RuCu3Al8 [C222, #21] | DFT-r2SCAN | length of lattice vector a: 4.902 Å | unit-cell edge length b: 8.438 Å | length of lattice vector c: 8.543 Å
Nb2VMo [F-43m, #216] | DFT-r2SCAN | length of lattice vector a: 6.364 Å
Ti3SnC [Pm-3m, #221] | DFT-r2SCAN | length of lattice vector a: 4.230 Å | density: 6.020 g/cm^3 | mean nearest-neighbour (NN) spacing: 2.290 Å | Sn–neighbour distance averaged over the 12 closest atoms: 2.991 Å
CdZn5S5Se [Cm, #8] | DFT-r2SCAN | length of lattice vector a: 6.738 Å | unit-cell edge length b: 3.890 Å | length of lattice vector c: 19.36 Å
Y3Rh2NiIn3 [P-62m, #189] | DFT-r2SCAN | length of lattice vector a: 7.484 Å | length of lattice vector c: 3.826 Å | density: 7.835 g/cm^3 | mean nearest-neighbour (NN) spacing: 2.809 Å | minimum distance between any two atoms: 2.663 Å
rhombohedral BiFeO3 [R3c], Li substituting for Fe, 1 in 8 | DFT-r2SCAN | length of lattice vector a: 5.547 Å | length of lattice vector c: 13.83 Å | mean dopant-site bond length (CN = 6): 2.163 Å | atomic volume change ΔΩ/Ω0: -1.363 %
SnS2 [R-3m, #166], Ir replacing Sn (site 1 of 2), sublattice concentration 1/12 | r2SCAN+D3(BJ) | length of lattice vector a: 3.657 Å | length of lattice vector c: 52.69 Å | mean dopant-site bond length (CN = 6): 2.386 Å | atomic volume change ΔΩ/Ω0: -1.852 %
Hf2CN4 [P-3m1, #164], Bi replacing Hf, sublattice concentration 1/8 | DFT-r2SCAN | length of lattice vector a: 3.549 Å | length of lattice vector c: 8.088 Å | mean dopant-site bond length (CN = 4): 2.234 Å | atomic volume change ΔΩ/Ω0: 2.562 %
V5As3 [C2/c], Ge substituting for As (next to 2 As and 8 V), 1 in 12 | DFT-r2SCAN | length of lattice vector a: 10.62 Å | unit-cell edge length b: 9.445 Å | length of lattice vector c: 4.854 Å | mean dopant-site bond length (CN = 10): 2.551 Å | atomic volume change ΔΩ/Ω0: -0.141 %
Ti2Rh [I4/mmm] | DFT-r2SCAN | length of lattice vector a: 3.050 Å | length of lattice vector c: 9.808 Å; vs expt.: a = 3.078, c = 9.882 Å (MoSi2 type)
Co2PtTe6 [P-31m, #162] | DFT-r2SCAN | length of lattice vector a: 6.706 Å | length of lattice vector c: 5.584 Å | density: 8.235 g/cm^3 | mean nearest-neighbour (NN) spacing: 2.569 Å | minimum distance between any two atoms: 2.555 Å
Ti4Mo4C3N5 [P3m1, #156], W replacing Mo (site 2 of 4), x_W = 25% | DFT-r2SCAN | length of lattice vector a: 2.919 Å | length of lattice vector c: 21.91 Å | mean dopant-site bond length (CN = 6): 2.205 Å | atomic volume change ΔΩ/Ω0: -0.013 %
Pd14ZnAs [Amm2] | DFT-r2SCAN | length of lattice vector a: 8.921 Å | unit-cell edge length b: 5.788 Å | length of lattice vector c: 9.236 Å
Sr2CaPt8Pd [C2/m, #12] | DFT-r2SCAN | length of lattice vector a: 9.416 Å | unit-cell edge length b: 5.436 Å | length of lattice vector c: 9.464 Å
TaMo15 [Pm-3m, #221], Pb replacing Mo (site 2 of 4), sublattice concentration 1/30 | DFT-r2SCAN | length of lattice vector a: 6.345 Å | mean dopant-site bond length (CN = 8): 2.838 Å | atomic volume change ΔΩ/Ω0: 1.293 %
A15 Mo3Ir, Hf replacing Mo, x_Hf = 16.7% | DFT-r2SCAN | length of lattice vector a: 5.026 Å | mean dopant-site bond length (CN = 14): 2.923 Å | atomic volume change ΔΩ/Ω0: 3.651 %
Sr6Cd4GeP7 [Cm, #8], widely separated impurity pair | DFT-r2SCAN | length of lattice vector a: 13.97 Å | unit-cell edge length b: 8.658 Å | length of lattice vector c: 16.25 Å | closest separation of the Ge atom pair: 6.264 Å
LiVN2 [I-42d], Hg substituting for Li, 1 in 8 | DFT-r2SCAN | length of lattice vector a: 4.674 Å | length of lattice vector c: 8.482 Å | mean dopant-site bond length (CN = 4): 2.240 Å | atomic volume change ΔΩ/Ω0: 3.063 %
Ta5Mo3 [Pmm2, #25] | DFT-r2SCAN | length of lattice vector a: 3.216 Å | unit-cell edge length b: 6.458 Å | length of lattice vector c: 6.549 Å
VCoGe [F-43m], As substituting for Ge, 1 in 8 | DFT-r2SCAN | length of lattice vector a: 5.469 Å | mean dopant-site bond length (CN = 4): 2.347 Å | atomic volume change ΔΩ/Ω0: 0.025 %
Zr3Ti3GeSi2 [P31m, #157], Ta replacing Ti, sublattice concentration 1/9 | DFT-r2SCAN | length of lattice vector a: 7.067 Å | length of lattice vector c: 3.705 Å | mean dopant-site bond length (CN = 12): 2.943 Å | atomic volume change ΔΩ/Ω0: 0.191 %
Ac2CoSnO6 [C2/m, #12] | DFT-r2SCAN (remark: not the ground state) | length of lattice vector a: 9.991 Å | unit-cell edge length b: 5.728 Å | length of lattice vector c: 5.816 Å
TiV3 [Fm-3m, #225], Mg replacing Ti, sublattice concentration 1/8 | DFT-r2SCAN | length of lattice vector a: 6.099 Å | mean dopant-site bond length (CN = 8): 2.720 Å | atomic volume change ΔΩ/Ω0: 0.506 %
PdCl2, sheet | DFT-HSE06 | length of lattice vector a: 4.121 Å | unit-cell edge length b: 6.402 Å | vertical distance between the top and bottom atoms: 2.617 Å
W2Mo7Pt3 [Pm] | DFT-PBEsol | length of lattice vector a: 5.569 Å | unit-cell edge length b: 3.915 Å | length of lattice vector c: 8.800 Å
NbSe2 [P-6m2, #187], Pb replacing Nb (site 3 of 3), sublattice concentration 1/12 | rVV10 | length of lattice vector a: 3.564 Å | length of lattice vector c: 25.49 Å | mean dopant-site bond length (CN = 6): 2.997 Å | atomic volume change ΔΩ/Ω0: 3.021 %
CaCuZnAl [R3m, #160] | DFT-r2SCAN | length of lattice vector a: 4.255 Å | length of lattice vector c: 15.35 Å | density: 4.058 g/cm^3 | mean nearest-neighbour (NN) spacing: 2.600 Å | minimum distance between any two atoms: 2.460 Å
Ti2HfCN2 [P-3m1, #164], Zr replacing Hf, x_Zr = 25% | DFT-r2SCAN | length of lattice vector a: 3.104 Å | length of lattice vector c: 15.11 Å | mean dopant-site bond length (CN = 6): 2.277 Å | atomic volume change ΔΩ/Ω0: 0.378 %
CaPdAl6 [P4/mmm, #123], In replacing Pd, sublattice concentration 1/4 | DFT-r2SCAN | length of lattice vector a: 4.268 Å | length of lattice vector c: 8.696 Å | mean dopant-site bond length (CN = 8): 2.770 Å | atomic volume change ΔΩ/Ω0: 2.632 %
La2Rh5B4 [Fmmm, #69] | DFT-r2SCAN | length of lattice vector a: 5.520 Å | unit-cell edge length b: 10.05 Å | length of lattice vector c: 11.31 Å; vs expt.: a = 5.515, b = 9.964, c = 11.343 Å (diffraction, on the paper's own axes)
BiSb3S3Te3, Mg replacing Bi in a sheet, sublattice concentration 1/4 | DFT-PBEsol | length of lattice vector a: 4.059 Å | unit-cell edge length b: 7.044 Å | vertical distance between the top and bottom atoms: 7.415 Å | mean dopant-site bond length (CN = 6): 2.795 Å | areal strain based on area per atom: -1.128 %
413 MAX phase Ti4AlN3, Fe replacing Ti (6-fold site), x_Fe = 12.5% | DFT-r2SCAN | length of lattice vector a: 2.987 Å | length of lattice vector c: 23.38 Å | mean dopant-site bond length (CN = 6): 2.163 Å | atomic volume change ΔΩ/Ω0: 0.311 %